Calculated properties

β-iron monoboride (Pnma), +0.8% biaxial strain in the (001) plane
functional: LDA
average DOS within approximately ±0.2 eV of the Fermi level: 0.836 states/eV per atom
spin polarization ratio near the Fermi energy: -76.49 %
largest on-site spin moment: 1.132 μB
experiment: unstrained FeB (Pnma): ordered moment = 1.1 μB (for Fe, 4 K, magnetisation)